First-principles data

| Compound | Symmetry | Case | Method | Remark | Result | measured |
|---|---|---|---|---|---|---|
| MnCoO3 | R-3 | - | PBE | - | bulk modulus B 184 GPa | - |
| Pb3SSeTe | P3m1, No. 156 | - | PBEsol | - | VRH shear modulus G 29.41 GPa; E_VRH 74.26 GPa; second-order elastic constant C11 89.77 GPa; second-order elastic constant C12 27.02 GPa; second-order elastic constant C13 40.45 GPa | - |
| ordered CsNiCl1.5I1.5 | Cm, No. 8 | uniaxial strain ε = -1% along [001] | PBE | - | maximum site-projected spin moment 1.362 μ_B; energy relative to the unstrained structure 0.373 meV per atom; axial stress under uniaxial loading (tensile positive) -0.303 GPa | - |
| Zr2HF | P-4m2, No. 115 | - | PBEsol | - | heat of formation -1.2 eV atom⁻¹ | - |
| TiSiO4 | Cmmm, No. 65 | -3% (001) biaxial strain | LDA | without LO-TO splitting | highest Γ-point phonon frequency 935 cm⁻¹ | - |
| TiIn2MnO6 | P-6m2, No. 187 | uniaxial strain ε = -1% along [11-20] | MACE-MPA-0 (machine-learned potential) | - | cell volume per atom 13 Å3/atom | - |
| SnHfSe2Te2 | - | isolated sheet, in-plane strain: +3%, biaxial | PBE | - | mean NN distance 2.753 Å; out-of-plane distance between the outermost atoms 3.371 Å; shortest Sn–neighbor distance in the first coordination shell 2.797 Å; maximum first-shell bond length around tin 3.327 Å | - |
| ZrPbO3 | P4mm, No. 99 | - | LDA | - | cell volume per atom 14 Å3/atom | ZrPbO3 (Pbam): volume = 14.25 Å³/atom (300 K, diffraction) |
| ordered Sn0.5Si0.5O2 | Pmn2_1, No. 31 | +0.5% (001) biaxial strain | PBE+D3 | - | electron effective mass 0.27 m_e | - |
| cubic perovskite SnCsF3 | - | - | PBEsol | - | cell volume per atom 21 Å3/atom | SnCsF3 (P21/c): volume = 22.72 Å³/atom (296 K, diffraction) |
| AgCuS | Cmcm | +1.2% uniaxial strain along [100] | PET-OMAD-S (machine-learned potential) | - | cell volume per atom 18 Å3/atom | unstrained AgCuS (Cmcm): volume = 18.00 Å³/atom (diffraction) |
| ordered In0.5Al0.5P0.75As0.25 | Pm, No. 6 | - | PBEsol | - | aggregate compressional wave velocity VP 5.489 km/s; shear sound speed (polycrystalline) 3.010 km/s; θD from elastic constants 349.1 K | - |